First-principles data

In experiments on undoped CdP2 (P43212), the band gap is 2.06 eV (single crystal, 300 K). With DD-PBE0, we obtain for Al at the P position (Al_P) (site 2 of 2) in orthorhombic cadmium diphosphide (substitution level 1/16) a calculated maximum gap around the Fermi energy of 0.976 eV and a calculated electronic gap between occupied and empty levels of 0.976 eV.
With r²SCAN+SOC, we obtain for Ta2WSi2 (space group P4/mbm) an electronic density of states near the Fermi level (within about 0.2 eV) of 0.484 states/eV per atom.
With DFT-LDA, we obtain for K at the Ba position (K_Ba) in cubic BaMoO3 (25% K-doped) an electronic density of states near the Fermi level (within about 0.4 eV) of 0.342 states/eV per atom.
With DFT (PBEsol), we obtain for a (010) slab of MnIr5 (approximately 11 Å thick, with Pt on the outermost Ir sites) a magnetization M of 0.5 μB/atom.
Calculations on ordered LaIr2As0.5P1.5 (space group P-4m2) with r2SCAN meta-GGA yield a lattice parameter a of 4.221 Å and a unit cell dimension c of 9.759 Å.
Experiment gives SmB2C2 (P4/mbm) c = 3.696 Å (polycrystal, powder X-ray diffraction). With DFT (PBEsol), we obtain for SmB2C2 (space group P4/mbm) a lattice parameter a of 5.354 Å, a unit cell dimension c of 3.706 Å, a density of 6.126 g/cm3, a mean nearest-neighbor separation of 1.767 Å and a shortest interatomic distance d_min of 1.525 Å.
With r²SCAN+D3(BJ), we obtain for a neutral vacant W site (Va_W) (site 3 of 4) in TaW4MoN6 (space group P3m1) (calculated in a cell of 48 atoms) an electronic density of states near the Fermi level (within about 0.4 eV) of 0.562 states/eV per atom.
With DFT (PBEsol), we obtain for Cu substituting for Ni in Ni2Mn3O8 (space group C2/m) (1 in 8) a substitutional energy of 0.6 eV.